With r2SCAN+rVV10, we obtain for Sr2IrH5 [I4mm, tetragonal] an E_form of -0.70 eV atom⁻¹.
With DFT-PBE, we obtain for Ho3W2B10 [P2/m] a mass density of 9.85 g/cc, a ΔE vs. competing phases of 71 meV/atom and a density of states at the Fermi level of 0.23 per eV per atom.
With a learned potential, on a structure that the potential relaxed and DFT didn't, we obtain for MgTcGe2 [Cmcm, orthorhombic] a MLIP-relaxed volume (no DFT relaxation) of 16.34 Å³/atom, a MLIP formation energy (MLIP-relaxed structure, no DFT relaxation) of -0.202 eV atom⁻¹ and an energy relative to competing phases from a machine-learning potential, on a geometry optimized with the potential but not with DFT of 93 meV/atom.
Calculations on ZrBiSb [Pnma, orthorhombic] with DFT (r2SCAN) yield a computed bandgap of 0.00 eV.
With DFT (r2SCAN), we obtain for Cu2In2TiS4 [P42/mcm, tetragonal] a computed bandgap of 1.03 eV.
Calculations on YHgTl [P-3m1, trigonal] with DFT (r2SCAN) yield an atomic volume of 25.8 Å³/atom.
With DFT (r2SCAN), we obtain for CaMgSn [F-43m, cubic] an atomic volume of 30.2 Å³/atom. Measurements on CaMgSn (Pnma) find a volume of 26.68 Å³/atom (diffraction).
With r2SCAN+U, we obtain for lead manganite (PbMnO3) [P4mm, tetragonal] a mass density of 8.51 g/cc, a ΔE vs. competing phases of 139 meV/atom and a density of states at the Fermi level of 0.10 per eV per atom.
Calculations on LaCuAsH [P3m1, trigonal] with DFT-PBE yield an atomic volume of 16.7 Å³/atom.
Calculations on CrRhTeO6 [P42nm, tetragonal] with r2SCAN+U yield a mass density of 6.54 g/cc and a ΔE vs. competing phases of -1 meV/atom.
Calculations on BaAgS2 [C2/m, monoclinic] with hybrid DFT (HSE06) yield a computed direct band gap of 2.58 eV, a mass density of 4.94 g/cc and a ΔE vs. competing phases of 88 meV/atom.
Calculations on LaGdAgSbTe2 [Cmcm, orthorhombic] with DFT (r2SCAN) yield a mass density of 7.18 g/cc, a ΔE vs. competing phases of 71 meV/atom and an atomisation energy per atom of 4.25 eV atom⁻¹.